Volume: theory against experiment

YNiGa2 (Cmcm)
- experiment: 17.18 Å³/atom (diffraction)
- calculated, HSE06: 17.18 Å³/atom
- calculated, PBEsol: 16.68 Å³/atom
- calculated, LDA: 16.15 Å³/atom
- calculated, r2SCAN: 17.13 Å³/atom
- calculated, PBE: 17.48 Å³/atom

braunite (Mn7SiO12)
- experiment: 10.19 Å³/atom (diffraction)
- experiment: 10.33 Å³/atom (diffraction)
- experiment: 10.38 Å³/atom (diffraction)
- calculated, PBE0: 10.38 Å³/atom
- calculated, PBE: 10.62 Å³/atom
- calculated, PBEsol: 10.21 Å³/atom
- calculated, r2SCAN: 10.42 Å³/atom
- calculated, LDA: 9.74 Å³/atom

AuCu3-type UPb3 (Pm-3m)
- experiment: 27.36 Å³/atom (diffraction)
- experiment: 27.49 Å³/atom (diffraction)
- calculated, PBEsol: 26.59 Å³/atom
- calculated, r2SCAN: 28.69 Å³/atom
- calculated, SevenNet-0 (machine-learned potential): 28.35 Å³/atom

InS (Pnma)
- experiment: 23.28 Å³/atom (diffraction)
- calculated, PBEsol: 22.91 Å³/atom
- calculated, PBE: 24.21 Å³/atom
- calculated, MACE-MPA-0 (machine-learned potential): 23.86 Å³/atom
- calculated, PET-OMat-S (machine-learned potential): 24.27 Å³/atom
- calculated, r2SCAN: 23.41 Å³/atom

(C4H4N2)(C2I2F4) (P-1)
- experiment: 15.10 Å³/atom (180 K, diffraction)
- calculated, HSE06+D3: 15.2 Å³/atom
- calculated, r2SCAN+rVV10: 14.1 Å³/atom
- calculated, rVV10: 14.35 Å³/atom
- calculated, SevenNet-0+D3(BJ) (machine-learned potential): 13.93 Å³/atom
- calculated, r2SCAN+D3(BJ): 14.52 Å³/atom

Cs2CdI4 (P21/m)
- experiment: 48.51 Å³/atom (diffraction)
- experiment: 48.66 Å³/atom (295 K, diffraction)
- calculated, PBE: 54.24 Å³/atom

Ce2Zn3Ge6 (Cmcm)
- experiment: 19.92 Å³/atom (293 K, diffraction)
- calculated, r2SCAN: 19.92 Å³/atom

BaHgO2 (P6322)
- experiment: 20.59 Å³/atom (diffraction)
- calculated, r2SCAN+rVV10: 20.75 Å³/atom
- calculated, r2SCAN: 21.17 Å³/atom
- calculated, r2SCANh: 21.08 Å³/atom

Zr4Ni2H9 (P-1)
- experiment: 8.79 Å³/atom (298 K, diffraction)
- calculated, r2SCAN: 8.72 Å³/atom

orthorhombic Cu8GeS6
- experiment: 16.14 Å³/atom (diffraction)
- calculated, HSEsol: 15.52 Å³/atom
- calculated, r2SCAN+rVV10: 15.52 Å³/atom
- calculated, r2SCAN: 15.84 Å³/atom
- calculated, HSE06: 16.22 Å³/atom

C5H5BrCuN3O2 (P21/c)
- experiment: 11.58 Å³/atom (100 K, diffraction)
- calculated, r2SCAN+rVV10: 11.01 Å³/atom

C2H5FeN2O2S (P21/c)
- experiment: 11.78 Å³/atom (100 K, diffraction)
- calculated, r2SCAN+rVV10: 11.15 Å³/atom

claudetite II (As2O3)
- experiment: 15.30 Å³/atom (diffraction)
- experiment: 16.25 Å³/atom (100 K, diffraction)
- experiment: 16.56 Å³/atom (diffraction)
- experiment: 15.74 Å³/atom (diffraction)
- calculated, r2SCAN+U: 16.3 Å³/atom
- calculated, HSE06+D3: 15.89 Å³/atom
- calculated, r2SCAN+rVV10: 15.99 Å³/atom
- calculated, r2SCAN+D4: 16.77 Å³/atom
- calculated, r2SCAN: 16.3 Å³/atom

C4H9N3O6 (P1)
- experiment: 9.49 Å³/atom (293 K, diffraction)
- calculated, r2SCAN+rVV10: 9 Å³/atom

Sm2EuBeO5 (P21/c)
- experiment: 12.15 Å³/atom (diffraction)
- calculated, r2SCAN: 12.25 Å³/atom

Sr2Ge (Pnma)
- experiment: 33.67 Å³/atom (diffraction)
- calculated, HSE06+D3: 31.6 Å³/atom
- calculated, PET-OMAD-S (machine-learned potential): 32.31 Å³/atom
- calculated, PBEsol: 32.54 Å³/atom
- calculated, vdW-DF-cx: 32.43 Å³/atom